DFT results

BiCl5Hg4Se2 [P21/c] | HSE06 | theoretical direct gap Eg^dir: 3.14 eV; vs lab value: band gap 2.53 eV (powder, diffuse reflectance)
CRh3Th [Pm-3m] | r²SCAN | theoretical band gap Eg: 0.00 eV
CsF3 [Pa-3] | HSE06 | theoretical direct gap Eg^dir: 4.54 eV
fergusonite LuNbO4 | DD-r²SCANH with spin-orbit coupling | DD-r²SCANH direct–fundamental gap difference Eg,dir − Eg: 0.10 eV
LiBi(IO3)4 [Cc] | HSE06 | theoretical band gap Eg: 4.30 eV
BiIO4 [P21] | r²SCAN | ρ: 6.60 g cm⁻³ | energy relative to the most stable decomposition products: 76 meV per atom | cohesive energy Ec: 3.20 eV atom⁻¹
scheelite CaO4W | r²SCAN | ion-clamped dielectric constant: 3.61 | lowest Γ-point optical vibrational wavenumber: 85 cm^-1 | highest phonon frequency at Γ with the non-analytical term correction: 925 cm^-1; vs lab value: electronic permittivity 3.5 (single crystal, along c)
C6Mg2N6Os [Immm] | r²SCAN, of the electrons alone, at long wavelengths | linear birefringence: 0.076 | optical index n: 1.518
IrLa [Pnma] | r²SCAN | ΔHf: -0.72 eV atom⁻¹
LiPtAlGe [F-43m] | r²SCAN | ΔHf: -0.56 eV atom⁻¹
Ga3K [I-4m2] | r²SCAN with independent particles and r²SCAN's gap | ε∞ (IPA): 27.07 | spread in the absorption edge across light polarizations: 0.15 eV
CReW [P3m1] | r²SCAN | TDDFT absorption depth at 30.4 nm: 21.6 nm | TDDFT absorption depth at 58.4 nm: 5.2 nm | 30.4 nm reflectivity calculated with time-dependent DFT: 0.35 % | 58.4 nm reflectivity calculated with time-dependent DFT: 32.8 %
LiBeAs [P4/nmm] | a calculation of effective masses (r²SCAN on HSE06's structure, without spin-orbit coupling) | lowest hole effective mass in any crystal direction: 0.25 m₀ | hole effective mass in the heaviest direction: 0.81 m₀ | VB1–VB2 splitting at the VBM: 0.71 eV | minimum interband spacing to the next-higher band over near-edge electron states: 1.04 eV | minimum VB1–VB2 splitting over states near the VBM: 0.00 eV | mean m* of the heavier charge carrier (r²SCAN): 0.33 m₀
BH4P [Amm2] | HSE06 | theoretical band gap Eg: 5.90 eV
Ba3NbN3 [P63/m] | r²SCAN+rVV10 | ρ: 5.35 g cm⁻³ | energy relative to the most stable decomposition products: 147 meV per atom | cohesive energy Ec: 4.95 eV atom⁻¹
MnVTe2 [R-3m], element: V | PBEsol+U+V | mean Hubbard parameter U from linear-response calculations: 5.62 eV | linear-response inter-site V averaged over the ligands: 0.22 eV | PBEsol+U+V d-orbital weight at the VBM: 6 %
CaCl5Ge3H [P3m1] | vdW-DF-cx | atomic volume: 25.6 Å³ per atom
Cs2PbSe2 [Pm] | r²SCAN with spin-orbit coupling | fraction of the CBM spin texture along a single axis (r2SCAN): 91 % | r2SCAN VBM valley splitting: 0.000 meV
LiAc3Bi5 [P63/mcm] | r²SCAN+rVV10 | ΔHf: -0.87 eV atom⁻¹
PdIn2 [Fm-3m] | r²SCAN | atomic volume: 21.8 Å³ per atom
Li4N6Sr3Ti2 [C2/m] | r²SCAN with independent particles and HSE06's gap, where absorption reaches 1 per μm (remark: by direct transitions alone, 0.24 eV above the indirect gap) | E(α = 1 μm⁻¹): 2.81 eV
SnGeOF2 [C2/m] | r²SCAN+rVV10 | atomic volume: 16.7 Å³ per atom
InAlN2 [Pna21] | DD-RSH-CAM with spin-orbit coupling | theoretical DD-RSH-CAM Eg(min. direct) − Eg(fundamental): 0.00 eV
KNi2Se3 [R-3m] | r²SCAN | ΔHf: -0.64 eV atom⁻¹